Calculated properties

When ordered ZnSe0.25Te0.25S0.5 [Cm, no. 8] is calculated with PET-OMat-S (machine-learned potential), the V/N is 23 Å³/atom. We ran GGA-PBEsol on foordite Nb2SnO6 and found that its V/N is 13 Å³/atom. Experimentally, Nb2SnO6 (C2/c) has a volume of 12.87 Å³/atom (diffraction). When Yb2OS2 [P21/c, no. 14] is calculated with GGA-PBEsol, the V/N is 18 Å³/atom. We ran HSE06 on La4Pd4ZnSn3 [Pm, no. 6] and found that its V/N is 24 Å³/atom. We ran r²SCAN on CsMgZn3As3 [Pmm2, no. 25] and found that its V/N is 24 Å³/atom. When NbV5W4 [P4/mmm, no. 123] is calculated with GGA-PBEsol, the V/N is 14 Å³/atom. When ordered Hf2Zr0.5Ti0.5N2O3 [Cm, no. 8] is calculated with MACE-MPA-0+D3(BJ) (machine-learned potential), the V/N is 14 Å³/atom. We ran HSE06 on Y3ScC2Se2 [P3m1, no. 156] and found that its V/N is 19 Å³/atom.